First-principles data

* Zn$_5$CaO$_6$ (C222): DFT (r2SCAN) formation energy -1.84 eV per atom
* Al$_4$PtCuTa$_4$ (Amm2): DFT (PBEsol) density of states within about 0.2 eV of the Fermi level 0.528 states/eV per atom, shear modulus (Hill average) 72.06 GPa, Young's modulus (Hill average) 190.2 GPa, Poisson's ratio (Hill average) 0.320, longitudinal speed of sound in a polycrystal 4.833 km/s, transverse speed of sound in a polycrystal 2.489 km/s
* AuCs$_3$Br$_2$ (I4/mmm): rev-vdW-DF2 elastic Debye temperature 103.2 K
* VGdO$_4$ (P2/c), at the lattice parameters of GdTaO$_4$: DFT (r2SCAN) lowest optical phonon at the zone centre (negative if imaginary) -97.88 cm⁻¹
* LaAuSi (Pmma): hybrid DFT (HSE06) (remark: doubtful: it includes the strain energy of another functional's geometry) formation energy -0.81 eV per atom
* K2NiF4-type MgRb$_2$F$_4$ (I4/mmm), uniaxial [100] strain of +1%: DFT (r2SCAN) (remark: without LO-TO splitting) highest zone-center phonon frequency 433 cm⁻¹
* HgGeS (P3m1), ε$_{biax}$ = +1.2% in the (0001) plane: rVV10 theoretical band gap 0.35 eV
* Sr2PdPtAg2Ge4 (C222): DFT (r2SCAN) formation energy -0.54 eV per atom
* SrZrO2S (P4mm): DFT-LDA formation energy -3.15 eV per atom
* Nb$_2$Ta$_3$TiC$_6$ (P3m1): vdW-DF3-opt2 formation energy -0.74 eV per atom
* Cr$_8$Mo (I4/mmm): PET-OMat-S (machine-learned potential) bulk modulus 207 GPa
* BeNaSb (P$\bar{6}$m2): DFT (PBEsol) bulk modulus 36 GPa
* Hg$_2$CdS$_2$Se (C2): DFT (PBEsol) (remark: doubtful) mean electronic relative permittivity 9.669, long-wavelength refractive index (mean over directions) 3.110
* KLiZnTe2 (I-4m2): DFT (PBEsol) (remark: without LO-TO splitting) highest zone-center phonon frequency 344 cm⁻¹
* NaHS (P2$_1$/m): TASK theoretical smallest direct gap 5.374 eV
* SnZnNa$_2$SeS$_3$ (Cm): PET-OMat-S (machine-learned potential) transverse speed of sound in a polycrystal 1.673 km/s, elastic Debye temperature 188.6 K
* Cu$_2$NiMn (I$\bar{4}$m2): DFT (r2SCAN) density of states within about 0.2 eV of the Fermi level 0.364 states/eV per atom, mean Fermi velocity 6.378 10⁵ m/s, spin polarisation near the Fermi level -13.50 %, largest spin moment on one atom 3.815 μB
* Al$_3$AsSb$_2$ (I$\bar{4}$m2), uniaxial [001] strain of +1.5%: hybrid DFT (HSE06) theoretical band gap 1.59 eV
* Fe$_3$SnGe$_2$ (P6/mmm): PET-OMat-S (machine-learned potential) bulk modulus 104 GPa
* Zn$_4$Cu$_6$VTa (I4/mmm), +1.2% shear deformation between [110] and [001]: PET-OMAD-S (machine-learned potential) lowest optical phonon at the zone centre (negative if imaginary) 86.54 cm⁻¹
* Li3LuAs2 (P-3m1): DFT (PBEsol) bulk modulus 59 GPa
* Os$_2$Ca$_2$SiGeC (Cm): PET-OMat-S (machine-learned potential) shear modulus (Hill average) 55.03 GPa, Young's modulus (Hill average) 138.7 GPa, highest zone-centre vibration of the computed cell 916.7 cm⁻¹, energy of mixing from Ca2Os2Ge2C and Ca2Os2Si2C in the C2/m structure -1.723 meV/atom, Poisson's ratio (Hill average) 0.261, longitudinal speed of sound in a polycrystal 4.744 km/s
* CsZnBiF6 (P312), -1% biaxial strain in the (10-10) plane: DFT (r2SCAN) energy relative to the unstrained cell 0.284 meV/atom, mean in-plane stress, positive in tension -0.221 GPa
* BeMgGe$_2$P$_4$ (I$\bar{4}$), ε$_{biax}$ = -3.6% in the (001) plane: rSCAN energy relative to the unstrained cell 22.30 meV/atom, mean in-plane stress, positive in tension -5.277 GPa
* InZnAgMn (P4mm): DFT (PBEsol) (remark: doubtful: it relaxed to a cell whose proportions differ from the given one's by over 8%) lowest optical phonon at the zone centre (negative if imaginary) 77.66 cm⁻¹
* Pt$_9$NiMn$_2$ (P$\bar{3}$m1): DFT (r2SCAN) formation energy -0.37 eV per atom
* orthorhombic IrV, uniaxial [100] strain of -1%: revTPSS (remark: doubtful: the average over energy may be far from the value at the Fermi level itself, and can even change the other way) density of states within about 0.2 eV of the Fermi level 0.598 states/eV per atom
* tetragonal NbYO$_4$, uniaxial [001] strain of +0.75%: r2SCAN+D3(BJ) (remark: without LO-TO splitting) highest zone-center phonon frequency 805 cm⁻¹ [lab value: unstrained NbYO4 (M fergusonite (monoclinic), C2/c): highest zone-centre phonon 815 cm⁻¹ (powder, Raman-active modes only, Raman spectroscopy)]
* Al$_3$Ru$_2$Mg (P4/mmm): DFT (r2SCAN) density of states within about 0.2 eV of the Fermi level 0.213 states/eV per atom
* ZnSrO$_2$ (R$\bar{3}$m), ε$_{biax}$ = +2.4% in the (0001) plane: r2SCAN+D4 theoretical band gap 2.68 eV [lab value: ZnSrO2 (Pnma): band gap 3.95 eV (nanostructure, optical absorption edge)]
* Cu$_2$YGeAs (I4mm), at the lattice parameters of YRu$_2$GeAs: DFT (r2SCAN) mean distance to the nearest neighbour 2.573 Å, mean distance from the Cu site to its 4 nearest neighbours 2.445 Å
* MnCu$_2$SbS$_4$ (I$\bar{4}$2m): rMS-RPBEl formation energy -0.22 eV per atom